formula; space group; case; functional; remark; result; lab value
Co2As2O7; P-31m; -; r2SCAN+U; -; cell volume per atom 13.6 Å³ per atom; Co2As2O7 (P-1): volume 11.81 Å³/atom (295 K, diffraction)
TaLaBa2O6; C2/m; -; DFT-r2SCAN; -; "ρ 7.08 g cm⁻³; decomposition energy (negative if stable) -31 meV/atom; atomization energy per atom 6.68 eV atom⁻¹"; -
Hf2SrO4F2; Pbcn; -; DFT-HSE06; -; "calculated minimum direct band gap 6.89 eV; calculated Eg (with SOC) 6.86 eV"; -
AuRbO2; Cmcm; -; DFT-PBE; -; cell volume per atom 23.1 Å³ per atom; volume 20.89 Å³/atom (diffraction)
NbMnO4; P21/c; -; DFT-r2SCAN; -; cell volume per atom 11.2 Å³ per atom; -
Sb2Te2S; P21/m; -; r2SCAN+rVV10; -; cell volume per atom 31.8 Å³ per atom; -
Al3O4F; Cmcm; -; DFT-r2SCAN; -; net magnetic moment μ 0.00 μB per atom; -
KCrUO6; P21/c; -; r2SCAN+U; -; "ρ 5.03 g cm⁻³; decomposition energy (negative if stable) -36 meV/atom"; -
stannite-type HgCu2SiTe4; -; -; HSEsol; -; net magnetic moment μ 0.00 μB per atom; -
aragonite-type EuBO3; -; -; the Hubbard-I limit (on PBEsol, with multiplets scaled to measurement); -; "mean lanthanide oxidation state in the Hubbard-I limit 3; ΔCT (occupied bands → 4f states) 3.1 eV"; -
Ir3TaB; Pm-3m; (100) surface; DFT-r2SCAN; -; specific surface energy 0.53 J/m²; -
Tc2PbCaO6; Pmn21; -; DFT-r2SCAN; -; "ρ 7.36 g cm⁻³; decomposition energy (negative if stable) 18 meV/atom; atomization energy per atom 5.40 eV atom⁻¹"; -
CrSeCl; Pmmn; -; r2SCAN+rVV10; -; calculated minimum direct band gap 0.70 eV; -
Hf2CdSrO6; R3; -; DFT-HSE06; -; calculated minimum direct band gap 5.39 eV; -
FeLa3SrN4; P4/nmm; -; DFT-r2SCAN; the magnetic order is undecided; net magnetic moment μ 0.00 μB per atom; -
InTlTe2; I-4m2; -; DFT-PBE; -; net magnetic moment μ 0.00 μB per atom; -
TcNb; Pm-3m; -; DFT-r2SCAN; -; "ρ 9.90 g cm⁻³; decomposition energy (negative if stable) -137 meV/atom; atomization energy per atom 6.77 eV atom⁻¹; density of states at the Fermi level 0.27 per eV per atom"; -
W2CaO7; R-3m; -; DFT-PBE; -; enthalpy of formation -2.44 eV atom⁻¹; -
RbAuCl3; I4/mmm; -; DFT-HSE06; -; calculated minimum direct band gap 0.76 eV; -
Ge3B4O12; R3; -; DFT-PBE; -; net magnetic moment μ 0.00 μB per atom; -
HgCdTe2; Pmn21; -; r2SCAN+rVV10; -; enthalpy of formation -0.31 eV atom⁻¹; -
AlOF; Cmcm; -; HSE06+D3; -; "calculated minimum direct band gap 7.61 eV; ρ 3.26 g cm⁻³; decomposition energy (negative if stable) 95 meV/atom"; -
ThBi2; P4/nmm; -; r2SCAN+rVV10; -; enthalpy of formation -0.69 eV atom⁻¹; -
PdLi2F5; Cc; -; DFT-r2SCAN; -; "ρ 3.35 g cm⁻³; atomization energy per atom 3.75 eV atom⁻¹"; -
Tb6Ba10O15I8; P2/m; -; r2SCAN+rVV10; -; cell volume per atom 27.9 Å³ per atom; -
Yb2CuAgSb2; P3m1; no spin; DFT-r2SCAN; -; enthalpy of formation -0.76 eV atom⁻¹; -
PtBaSi3; I4mm; -; DFT-r2SCAN; -; enthalpy of formation -0.64 eV atom⁻¹; -
PtNiMn2Sb2; I-42d; -; DFT-r2SCAN; -; "ρ 9.07 g cm⁻³; decomposition energy (negative if stable) 9 meV/atom; atomization energy per atom 4.13 eV atom⁻¹; density of states at the Fermi level 0.31 per eV per atom"; -
Cr5O12; Pbcn; element: Li; r2SCAN+U; -; "mean binding energy of lithium atoms occupying interstitial voids 3.26 eV atom⁻¹; average Li intercalation voltage 3.26 V; relative volume change on filling with lithium 1.9 %; lithium uptake in atoms per formula unit 2; decomposition energy after filling with lithium (negative if stable) 88 meV/atom"; -
La3LiSiS7; P63; -; DFT-HSE06; -; enthalpy of formation -1.97 eV atom⁻¹; -
Co7Pt; Fmm2; -; DFT-r2SCAN; -; enthalpy of formation -0.01 eV atom⁻¹; -
Ru2Lu7Te2; Imm2; -; DFT-r2SCAN; -; net magnetic moment μ 0.10 μB per atom; -